Simulation summary

Crystal	Space group	Case	Theory	Remark	Result	lab value
AlIn3P2AsSb	Pmm2	-	BLYP	-	In4P2AsSb–Al4P2AsSb mixing energy (Pmm2 endmembers as reference) 11.51 meV atom⁻¹	-
HfSnSSe3	P3m1	neutral interstitial oxygen (O_i), 24-atom supercell	PBE+D3(BJ)	-	calculated electronic gap between occupied and empty levels 0.153 eV	-
(10-10) wurtzite InSb surface	-	8.0 Å thick	DFT-LDA	doubtful: it includes the strain energy of another functional's geometry	surface energy σ 0.4 J/m²	-
(001) PdAu2 surface	Cmcm	10.3 Å thick	DFT-LDA	doubtful	electronic DOS in a window of about ±0.2 eV centered on the Fermi energy 0.347 states/eV per atom	-
GeSi7	R3m	P substituting for Ge, 1 in 4	GGA-PBE	-	calculated largest gap near E_F 0.499 eV; calculated electronic gap between occupied and empty levels 0.000 eV	-
Ti2Sn2S7Se	Cm	sheet, 2 layers	DFT-LDA	-	electronic DOS in a window of about ±0.2 eV centered on the Fermi energy 0.191 states/eV per atom	-
HfZrN2	P-3m1	-	GGA-PBEsol	-	E_form -2.0 eV per atom	-
ScInAlN3	P3m1	tin incorporated on the indium sublattice (Sn_In), 1 of 4 replaced	GGA-PBE	doubtful	calculated largest gap near E_F 1.449 eV	-
(001) CsGaS2-mC16 surface	-	11.0 Å thick	HSE06@PBE	-	VBM depth below vacuum 6.0 eV	-
Mg3Al2O6	R3m	gallium incorporated on the magnesium sublattice (Ga_Mg) (site 2 of 3), 1 of 12 replaced	GGA-PBE	doubtful: it includes the strain energy of another functional's geometry	ΔE_sub 3.2 eV	-
β-ZrSi	-	neutral vacant silicon site (Va_Si), 24-atom supercell	GGA-PBEsol	-	electronic DOS in a window of about ±0.4 eV centered on the Fermi energy 0.480 states/eV per atom	-
zinc-blende MgTe	-	neutral vacant tellurium site (Va_Te), 32-atom supercell	DFT-LDA	-	calculated largest gap near E_F 1.820 eV; calculated electronic gap between occupied and empty levels 1.820 eV	undoped MgTe (F-43m): band gap = 3.6 eV
(110) Li2SiO3 surface	Cmc2_1	9.2 Å thick	HSE06@PBE	-	VBM depth below vacuum 8.2 eV	-
(111) Mo surface	-	5.4 Å thick	r²SCAN	-	work function 4.0 eV	work function = 4.55 eV (bcc, single crystal, (111) face)
(001) NaCl-type SnSe surface	-	12.0 Å thick	GGA-PBE	-	E_vac − E_CBM 3.4 eV	SnSe (orthorhombic (GeS-type, Pnma)): electron affinity = 4.03 eV ((100) face, photoemission plus optical absorption)
CaSi4	Fmmm	-	GGA-PBE	-	D_calc 2.702 g/cm³; average nearest-neighbor distance 2.611 Å; cell length c 8.690 Å; average bond length from Si to its 5 closest atoms 2.568 Å	-